Computed values

Compound & Symmetry & Case & Theory & Remark & Result & experiment \\
\hline
TiIn & P21/m & - & DFT (r2SCAN) & - & λ_e-ph 0.415; electron MFP at 300 K 3.756 nm & - \\
orthorhombic RuB2 & - & -0.5% biaxial strain in the (010) plane & DFT (PBEsol) & - & DOS near E_F (about ±0.2 eV) 0.209 states/eV per atom; Drude ħω_p (rms average over x, y and z) 3.600 eV; direction-averaged resistivity scaling figure of merit (ρ_0λ) 19.51 10⁻¹⁶ Ω m²; strain-induced change in total energy 0.876 meV/atom; mean biaxial stress (tension positive) -3.237 GPa & - \\
ordered CdS0.2Te0.8 & R3m & - & DFT (PBEsol) & without LO-TO splitting & highest optical phonon frequency at Γ 265 cm^-1 & - \\
La1 Pd2 Sb2 Zr1 & P-3m1 & - & hybrid DFT (HSE06) & doubtful: the average over energy may be far from the value at the Fermi level itself, and can even change the other way & DOS near E_F (about ±0.2 eV) 0.371 states/eV per atom & - \\
wurtzite ZnSe & - & at 3 GPa & DFT (PBEsol) & without LO-TO splitting & highest optical phonon frequency at Γ 230 cm^-1 & ZnSe (zinc blende, F-43m) at ambient pressure: highest zone-centre phonon 205 cm⁻¹ (powder, 300 K, Raman scattering) \\
Hf2 S1 Se5 Sn1 & P3m1 & - & rVV10 & without LO-TO splitting & highest optical phonon frequency at Γ 281 cm^-1 & - \\
Al3NAs2 & Imm2 & - & hybrid DFT (HSE06) & - & computed band gap 0.46 eV & - \\
stannite Cu2CdGeS4 & - & - & PET-OMAD-S (machine-learned potential) & - & volume per atom 19.3 Å³ per atom & Cu2CdGeS4 (Pmn21): volume 19.85 Å³/atom (diffraction) \\
Co3Al2Ge & Cmmm & on the lattice of Co3Ga2Ge & DFT (r2SCAN) & - & ⟨d_NN⟩ 2.454 Å; average distance from the Al site to its 14 nearest neighbors 2.645 Å & - \\
ordered HgS0.8Te0.2 & R3m & - & DFT (r2SCAN) & - & density 7.518 g/cm³; ⟨d_NN⟩ 2.589 Å; lattice constant a 4.278 Å; lattice parameter c 52.64 Å; average distance from the Hg site to its 4 nearest neighbors 2.628 Å & - \\
ordered Mg0.875Hg0.125O & Cmmm & - & hybrid DFT (HSE06) & - & computed minimum direct band gap 3.586 eV & - \\
Ru2Ni & I4/mmm & on the lattice of Ru2Pt & DFT (LDA) & - & computed band gap 0.00 eV & - \\
Ge1 V5 & Cmmm & at 10 GPa & hybrid DFT (HSE06) & without LO-TO splitting & highest optical phonon frequency at Γ 370 cm^-1 & - \\
C4 Nb1 Si2 Ta1 & P3m1 & -2.4% uniaxial strain along [11-20] & HSEsol & - & volume per atom 11.9 Å³ per atom & - \\
In1 Pt5 & P-62m & -0.8% biaxial strain in the (0001) plane & PET-OMat-S (machine-learned potential) & without LO-TO splitting & highest optical phonon frequency at Γ 169 cm^-1 & - \\
Bi1 Mg1 Rb1 & P4/nmm & - & PET-OMat-S (machine-learned potential) & - & volume per atom 37.2 Å³ per atom & - \\
Li4NCl & R-3m & +0.5% biaxial strain in the (0001) plane & PET-OMat-S (machine-learned potential) & - & strain-induced change in total energy 0.217 meV/atom; mean biaxial stress (tension positive) 0.538 GPa & - \\
Cd1 Se3 Te1 Zn3 & P3m1 & -0.75% uniaxial strain along [11-20] & hybrid DFT (HSE06) & - & computed band gap 0.67 eV & - \\
Cd1 Hf1 In2 O6 & R3 & - & DFT (PBEsol) & - & volume per atom 12.9 Å³ per atom & - \\
Ba1 Ca1 O6 Ti2 & R3 & - & DFT (PBEsol) & - & hole eff. mass (directional harmonic avg.) 2.093 m0; modulus of rigidity (Hill average) 57.35 GPa; Hill Young's modulus E_H 149.9 GPa; highest phonon frequency at q = 0 for the cell used in the calculation 712.3 cm^-1; ΔH_mix relative to CaTiO3 (R-3) and BaTiO3 (R-3) 5.803 meV/atom; Poisson's ratio from the Hill-averaged bulk and shear moduli 0.307 & - \\
B1 In3 P3 Sb1 & Amm2 & - & PET-MAD-S 1.6 (machine-learned potential) & - & bulk elastic modulus 69 GPa & - \\
Ag1 Cd1 Cu1 Ge1 S2 Se2 & C2 & - & DFT (PBEsol) & - & volume per atom 22.3 Å³ per atom & - \\
H1 Li1 S1 & Ama2 & - & DFT (LDA) & - & volume per atom 14.3 Å³ per atom & volume 15.90 Å³/atom (diffraction) \\
PbIn2S2Te2 & R3m & - & vdW-DF3-opt2 & - & DOS near E_F (about ±0.2 eV) 0.327 states/eV per atom & - \\
Sr4 Zn1 & Pm-3m & - & DFT (r2SCAN) & doubtful & DOS near E_F (about ±0.2 eV) 1.570 states/eV per atom & - \\
Bi2 La1 Y1 & R-3m & -1% biaxial strain in the (10-10) plane & MACE-MPA-0 (machine-learned potential) & - & wavenumber of the lowest-lying optical phonon at the Brillouin zone centre (negative if imaginary) 81.42 cm^-1 & - \\
CdZnSc4O8 & F-43m & - & DFT (PBEsol) & - & E_form -2.94 eV per atom & - \\
Ca1 Cl6 Cs1 La1 & P312 & - & DFT (LDA) & doubtful: it relaxed to a cell whose proportions differ from the given one's by over 8% & conduction-band effective mass 3.47 m0 & - \\
ScGeSb & P4/nmm & - & DFT (PBEsol) & - & volume per atom 20.8 Å³ per atom & - \\
Ba2 Ga1 Pt1 & R3m & - & DFT (PBEsol) & - & wavenumber of the lowest-lying optical phonon at the Brillouin zone centre (negative if imaginary) 53.37 cm^-1 & - \\
Al5 Nb1 & Cm & - & r2SCAN+D3(BJ)+SOC & - & DOS near E_F (about ±0.2 eV) 0.352 states/eV per atom & - \\
B2 IrAl & - & -2.25% uniaxial strain along [001] & DFT (r2SCAN) & - & density 13.70 g/cm³; ⟨d_NN⟩ 2.584 Å; distance from iridium to the closest atom in its first coordination shell 2.584 Å; longest Ir bond length in the first coordination shell 2.584 Å; mean strain normal to the load axis 0.675 % & unstrained IrAl (Pm-3m): density 13.709 g/cm³ (X-ray) \\